Within DFT-HSE06, monoclinic Cd2Al2SiGeO8F2 (#5) (-1.6% uniaxial strain along [010]) is found to have a mean atomic volume of 10.9 Å^3/atom.
Within PET-MAD-S 1.6 (machine-learned potential), CaTi2O4 (Cmcm) (-0.5% biaxial strain in the (001) plane) is found to have a mean atomic volume of 10.6 Å^3/atom. In the lab, unstrained CaTi2O4 (Cmcm) shows a volume of 10.87 Å³/atom (diffraction).
Within DFT-r2SCAN, BaCa5Ir2O12 (P1) is found to have a mean atomic volume of 14.7 Å^3/atom.
Within MACE-MPA-0 (machine-learned potential), tetragonal SrLaAlO4 (#107) is found to have a mean atomic volume of 12.9 Å^3/atom.
Within DFT-r2SCAN, Hg3SeTe2 (Cm) (Cm order) is found to have a mean atomic volume of 33.6 Å^3/atom.
orthorhombic Ti2Ni3 (#63) (+2% uniaxial strain along [100]) was studied in MEAM (force field) (remark: doubtful: it relaxed to a cell whose proportions differ from the given one's by over 8%), where its mean atomic volume equals 13.1 Å^3/atom.
TiSn3SSe7 (Pm) (-1.6% biaxial strain in the (001) plane) was studied in r2SCAN+D3(BJ), where its mean atomic volume equals 24.5 Å^3/atom.
tetragonal RbKCu2C4 (#115) (at 4 GPa) was studied in DFT-HSE06, where its mean atomic volume equals 20.4 Å^3/atom.
Within DFT-HSE06, orthorhombic SrNiPdGeSi (#28) is found to have a mean atomic volume of 17.8 Å^3/atom.
BaTeSe2 (P4mm) was studied in HSEsol, where its mean atomic volume equals 30.3 Å^3/atom.
Within PET-OMat-S (machine-learned potential), rhombohedral NiB4 (#166) (+0.8% biaxial strain in the (0001) plane) is found to have a mean atomic volume of 7.4 Å^3/atom.
orthorhombic MgHgZnSe3 (#44) was studied in DFT-HSE06, where its mean atomic volume equals 26.2 Å^3/atom.